In experiments on PdCu3 (Pm-3m), the volume is 12.56 Å³/atom (diffraction). Calculations on Cu3Au-type PdCu3 with PBEsol yield a mean atomic volume of 12.2 Å3/atom. Calculations on NaLiBa2Pd2H6 in P-3m1 with revPBE yield a mean atomic volume of 16.2 Å3/atom. In the lab, AlAs (F-43m) shows a volume of 22.67 Å³/atom (diffraction). Calculations on B8 aluminum arsenide with GFN1-xTB (tight binding) (remark: doubtful: it relaxed to a cell whose proportions differ from the given one's by over 8%) yield a mean atomic volume of 16.7 Å3/atom. Calculations on Ge9Sn in R3m with PBEsol yield a mean atomic volume of 24.0 Å3/atom. Calculations on GeSi5C5Sn in P3m1 (-0.5% biaxial strain in the (0001) plane) with PBE yield a mean atomic volume of 12.7 Å3/atom. As measured, BaMgGe (P4/nmm) has a volume of 28.42 Å³/atom (diffraction). With MACE-MPA-0 (machine-learned potential), we obtain for BaMgGe in P4/nmm a mean atomic volume of 29.2 Å3/atom. With MACE-MPA-0 (machine-learned potential), we obtain for YSc5N6 in Pmmm a mean atomic volume of 12.1 Å3/atom. Calculations on WMoSe3Te in P3m1 (-0.75% uniaxial strain along [1-100]) with LDA yield a mean atomic volume of 20.3 Å3/atom.